Computed values

monoclinic NbVMo3 (C2/c, monoclinic)
functional: r2SCAN meta-GGA
lattice parameter along the a axis: 4.446 Å
unit cell dimension b: 15.70 Å
unit-cell edge length c: 4.448 Å

hexagonal PtCuZn3Sn2 (P6_3/mmc, hexagonal), bismuth-for-tin substitution, 1 in every 12 substituted
functional: r2SCAN meta-GGA
lattice parameter along the a axis: 4.320 Å
unit-cell edge length c: 15.39 Å
⟨d_NN⟩ (dopant site, 7-fold coordination): 2.890 Å
relative change in volume per atom: 1.043 %

monoclinic CdZn2Te3 (Cm, monoclinic)
functional: r2SCAN meta-GGA
lattice parameter along the a axis: 7.674 Å
unit cell dimension b: 13.27 Å
unit-cell edge length c: 4.409 Å

trigonal TaMn3 (P3m1, trigonal)
functional: DFT (PBEsol)
remark: not the ground state; doubtful
lattice parameter along the a axis: 4.695 Å
unit-cell edge length c: 7.732 Å

monoclinic Y3SnTe2 (C2/m, monoclinic), zirconium-for-yttrium substitution (site 2 of 2), 1 in every 15 substituted
functional: r2SCAN meta-GGA
lattice parameter along the a axis: 7.551 Å
unit cell dimension b: 13.15 Å
unit-cell edge length c: 4.375 Å
⟨d_NN⟩ (dopant site, 6-fold coordination): 3.014 Å
relative change in volume per atom: -1.190 %

Sn3Ge3Se5Te (Cm), Sb substituting for Ge (next to 5 Se and 1 Te), 11.1% Sb
functional: DFT (PBEsol)
lattice parameter along the a axis: 18.13 Å
unit cell dimension b: 4.095 Å
unit-cell edge length c: 8.386 Å
⟨d_NN⟩ (dopant site, 6-fold coordination): 2.929 Å
relative change in volume per atom: 0.927 %

tetragonal Y3Si2 (P4/mbm, tetragonal)
functional: r2SCAN meta-GGA
lattice parameter along the a axis: 7.496 Å
unit-cell edge length c: 4.245 Å

η-Ti4Cu2O, manganese-for-copper substitution, 1 in every 8 substituted
functional: DFT (PBEsol)
lattice parameter along the a axis: 11.29 Å
⟨d_NN⟩ (dopant site, 12-fold coordination): 2.681 Å
relative change in volume per atom: -0.323 %

trigonal Co3Ni5Cu2 (P3m1, trigonal), platinum-for-nickel substitution (site 2 of 5), Pt doping level: 20%
functional: DFT (PBEsol)
lattice parameter along the a axis: 2.536 Å
unit-cell edge length c: 20.24 Å
⟨d_NN⟩ (dopant site, 12-fold coordination): 2.593 Å
relative change in volume per atom: 6.503 %

Ti7VSi8 (Pmmm), Hf substituting for Ti (site 5 of 5), 14.3% Hf
functional: r2SCAN meta-GGA
lattice parameter along the a axis: 4.184 Å
unit cell dimension b: 7.284 Å
unit-cell edge length c: 7.627 Å
⟨d_NN⟩ (dopant site, 12-fold coordination): 2.793 Å
relative change in volume per atom: 2.596 %

PdTe2 (P-3m1)
functional: r2SCAN meta-GGA
lattice parameter along the a axis: 4.069 Å
unit-cell edge length c: 5.220 Å
experiment: a = 4.037, c = 5.132 Å (merenskyite)

tetragonal Cu2SiTe4 (I-42m, tetragonal), iodine-for-tellurium substitution, I doping level: 5%
functional: r2SCAN meta-GGA
lattice parameter along the a axis: 5.945 Å
unit-cell edge length c: 11.08 Å
⟨d_NN⟩ (dopant site, 3-fold coordination): 2.650 Å
relative change in volume per atom: 0.977 %

cubic CaSiO3 perovskite (Pm-3m), Mg substituting for Si, 1 in 8
functional: r2SCAN meta-GGA
lattice parameter along the a axis: 3.616 Å
relative change in volume per atom: 3.834 %

tetragonal U2Ni2Sn (P4/mbm, tetragonal)
functional: DFT (PBEsol)
lattice parameter along the a axis: 6.665 Å
unit-cell edge length c: 4.031 Å
crystallographic density D_x: 13.21 g/cm3
nearest-neighbor distance averaged over all atoms: 2.605 Å
separation of the closest pair of atoms: 2.578 Å
experiment: a = 7.267, c = 3.691 Å (295 K, X-ray powder diffraction)

BaPdGe3 (I4mm)
functional: r2SCAN meta-GGA
lattice parameter along the a axis: 4.581 Å
unit-cell edge length c: 10.39 Å
crystallographic density D_x: 7.034 g/cm3
nearest-neighbor distance averaged over all atoms: 2.728 Å
separation of the closest pair of atoms: 2.540 Å
experiment: a = 4.551 Å (single crystal, single-crystal X-ray diffraction)

hexagonal Zr3Ti3GaSb2 (P-62m, hexagonal)
functional: r2SCAN meta-GGA
lattice parameter along the a axis: 7.254 Å
unit-cell edge length c: 3.933 Å